Calculated properties

r²SCAN+D3(BJ) run on MoReS₄ (#160) finished: atomic volume = 18 A^3/atom
GFN1-xTB (tight binding) run on InGaAs₂ (#8), Cm chemical order, 39% hetero-pairs finished: atomic volume = 25 A^3/atom
rigid-ion Morse (force field) run on BaSnO3 (P63/mmc) finished: atomic volume = 17 A^3/atom; vs experimental value: BaSnO3 (Pm-3m): volume = 13.87 Å³/atom (diffraction)
LDA run on SnGe₇Si₄ (#156), biaxial ε∥ = +3%, (0001) plane finished: atomic volume = 23 A^3/atom
AM05 run on Ir₂Ni₂SiGe₃ (#6) finished: atomic volume = 14 A^3/atom
LAK run on SiGe (P-3m1), +3% biaxial strain in the (0001) plane finished: atomic volume = 23 A^3/atom
MACE-MPA-0 (machine-learned potential) run on RbBiO₂ (#166) finished: atomic volume = 19 A^3/atom
GGA-PBE run on TaN (P63/mmc) finished: atomic volume = 11 A^3/atom; vs experimental value: volume = 9.89 Å³/atom (diffraction)
GFN1-xTB (tight binding) run on SnSi₇ (#6), biaxial ε∥ = +0.75%, (100) plane finished: atomic volume = 23 A^3/atom
GGA-PBE run on GaAlN₂ (#156), biaxial ε∥ = -1%, (0001) plane finished: atomic volume = 11 A^3/atom
SevenNet-l3i5 (machine-learned potential) run on Pb₃Hf₂O₇ (#139) finished: atomic volume = 15 A^3/atom
LDA run on In₂NP (#156), at 1.5 GPa finished: atomic volume = 19 A^3/atom
r²SCAN run on MgSO4 (Cmcm), -1.5% biaxial strain in the (001) plane finished: atomic volume = 11 A^3/atom; vs experimental value: unstrained MgSO4 (Cmcm): volume = 11.03 Å³/atom (300 K, diffraction)
GGA-PBE run on AlTaO₄ (#12), uniaxial [010] strain of +4.5% finished: atomic volume = 12 A^3/atom; vs experimental value: unstrained AlTaO4 (C2/m): volume = 11.73 Å³/atom (diffraction)
GGA-PBE run on PbFBr (P4/nmm) finished: atomic volume = 24 A^3/atom; vs experimental value: volume = 22.10 Å³/atom (diffraction)
GGA-PBE run on CoCu₂Al (#99) finished: atomic volume = 12 A^3/atom